Crystal & Symmetry & System & Method & Remark & Result & expt. \\
\hline
Ti3AgTe6 & R-3 & (10-10) surface, 7.6 Å film & HSE12s & - & computed band gap 0.0 eV & - \\
CuRh$_{3}$Zn$_{2}$ & - & thin (010)-oriented layer, t$_{film}$ ≈ 13 Å, surface ∥ parent {110}_cubic, outermost Cu → Ni & HSE & - & computed band gap 0.0 eV & - \\
tetragonal Mg$_{3}$Zr & P4/mmm & neutral H$_{\mathrm{i}}$ defect, 32-atom simulation cell & MS2 & - & density of states within about 0.4 eV of the Fermi level 0.539 states/eV per atom & - \\
monoclinic AsGa$_{4}$NP$_{2}$ & Cm & Te$_{\mathrm{P}}$ defect (site 2 of 4), 1 in every 12 substituted & LDA & doubtful: it includes the strain energy of another functional's geometry & substitution energy 1.4 eV & - \\
alpha-vanadium pentoxide & - & P$_{\mathrm{O}}$ defect (2-fold site), dopant: P, 5% & r²SCAN & - & net spin moment of the cell 3 μB; largest spin moment on one atom 0.712 μB & - \\
A15 SbV$_{3}$ & - & Si$_{\mathrm{Sb}}$ defect, 1 in every 8 substituted & rev-vdW-DF2 & doubtful: it includes the strain energy of another functional's geometry & substitution energy -1.2 eV & - \\
tetragonal GeNiZr & P4/nmm & - & rev-vdW-DF2 & - & density of states within about 0.2 eV of the Fermi level 0.526 states/eV per atom & - \\
LaCu2O4 & I41/a & Cd substituting for Cu, 1 in 8 & r²SCAN & - & net spin moment of the cell 3 μB & - \\
rhombohedral Cd$_{3}$Mg$_{2}$S$_{5}$ & R3m & neutral Va$_{\mathrm{S}}$ defect (site 5 of 5), 30-atom simulation cell, with respect to the elemental phases & r²SCAN+rVV10 & - & formation energy 4.2 eV & - \\
GdGa2 & P6/mmm & (11-20) surface, 4.2 Å film & HSE & doubtful: it includes the strain energy of another functional's geometry & surface energy 1.3 J/m² & - \\
antiperovskite GeOSr$_{3}$ & Pnma & Cl$_{\mathrm{O}}$ defect, 1 in every 8 substituted & GGA-PBEsol & - & substitution energy 3.1 eV & - \\
LiCO2 & P21/c & neutral O vacancy (site 1 of 2), 32-atom cell, from the pure elements & MACE-MPA-0 (machine-learned potential) & - & formation energy 4.7 eV & - \\
BeHgS2 & R3m & - & HSEsol & - & computed widest gap near the Fermi level 1.713 eV; computed gap between filled and empty levels 1.713 eV & - \\
orthorhombic Ca$_{2}$Li$_{3}$Sc$_{3}$ & Amm2 & - & HSE & - & formation energy 0.3 eV per atom & - \\
Ir2Ni & I4/mmm & (001) surface, 10.8 Å film & r²SCAN & - & mean distance to the nearest neighbour 2.564 Å; distance between the film's outermost nuclei 8.811 Å; shortest distance between two atoms 2.539 Å & - \\
trigonal MoPtS$_{6}$Sn & P312 & free-standing 2D crystal, 2-layer & rVV10 & - & computed smallest direct gap 0.442 eV & - \\
tetragonal MnO$_{4}$Ti & I$\bar{4}$m2 & (100)-oriented surface, t$_{film}$ = 3.7 Å & vdW-DF-C09 & - & electron affinity 5.5 eV & - \\
CaCl2-type platinum dioxide & - & (001)-oriented surface, t$_{film}$ = 7.9 Å & LAK & - & computed band gap 0.0 eV & PtO2 (P-3m1): band gap 1.3 eV (film, optical) \\
tetragonal Co$_{8}$NbW$_{3}$ & P$\bar{4}$m2 & - & r²SCAN+rVV10 & doubtful: it includes the strain energy of another functional's geometry & energy of mixing from NbCo2 and WCo2 in the Fd-3m structure -18.89 meV/atom & - \\
monoclinic bismuth sulfobromide (BiSBr) & P2$_{1}$/m & free-standing 2D crystal, 2-layer & r²SCAN+D3(BJ) & - & ionization potential 6.7 eV & - \\
PdAg4Zn5 & P4/mmm & (101) surface, 9.1 Å film & mBEEF & - & work function 4.1 eV & - \\
cubic H$_{6}$KRhSr & F$\bar{4}$3m & neutral Va$_{\mathrm{Rh}}$ defect, 36-atom simulation cell & r²SCAN & - & largest shift of a host atom 2.202 Å & - \\
rhombohedral Al$_{3}$As$_{6}$In$_{4}$P & R3m & neutral Al$_{\mathrm{As}}$ defect (site 3 of 6), 42-atom simulation cell & r²SCAN+D3(BJ)-ATM & doubtful: the moment doesn't fit the electron count, so bands are partly filled on this k-mesh & net spin moment of the cell 0.667 μB; largest spin moment on one atom 0.095 μB & - \\
Mg$_{2}$Rh & - & thin (110)-oriented layer, thickness ≈ 11 Å, Al substituted for the outermost Mg & rMS-RPBEl & - & work function 4.5 eV & - \\
Au$_{2}$Pt$_{3}$ & - & thin (0001)-oriented layer, ~12 Å thick ({111} of the parent cubic lattice) & HSEsol & - & density of states within about 0.2 eV of the Fermi level 0.395 states/eV per atom & - \\
CsVS3 & - & (100) film, about 10 Å thick (on the ordered crystal's own axes) & r²SCAN & - & largest spin moment on one atom 1.229 μB & - \\
Zr2TiMoC4 & P-1 & Ge substituting for C (next to 2 Mo, 1 Ti and 3 Zr), 1 in 16 & r²SCAN & - & lattice constant a 3.265 Å; lattice constant b 5.598 Å; lattice constant c 5.584 Å; mean distance from the doped site to its 6 nearest neighbours 2.522 Å; change in volume per atom 4.071 % & - \\
In2Ga3Al2Sb7 & Imm2 & neutral Al interstitial, 28-atom cell & HSE & - & computed gap between filled and empty levels 0.000 eV & - \\
orthorhombic copper indium sulfide (CuInS$_{2}$) & Pna2$_{1}$ & - & HISS & - & computed smallest direct gap 1.862 eV & CuInS2 (I-42d): band gap 1.56 eV \\
rhombohedral P$_{2}$YZr & R$\bar{3}$m & (10$\bar{1}$0)-oriented surface, t$_{film}$ = 11.0 Å & HSE & - & computed band gap 0.0 eV & - \\
orthorhombic CdS$_{2}$Se$_{3}$Zn$_{4}$ & Imm2 & F$_{\mathrm{S}}$ defect (next to 4 Zn), 1 in every 6 substituted & r²SCAN+D4 & doubtful: it includes the strain energy of another functional's geometry & substitution energy 0.2 eV & - \\
D022 titanium trialuminide & - & Mn$_{\mathrm{Ti}}$ defect, 1 in every 9 substituted & GGA-PBEsol & - & lattice constant a 3.809 Å; lattice constant c 8.480 Å; mean distance from the doped site to its 12 nearest neighbours 2.774 Å; change in volume per atom -1.213 % & - \\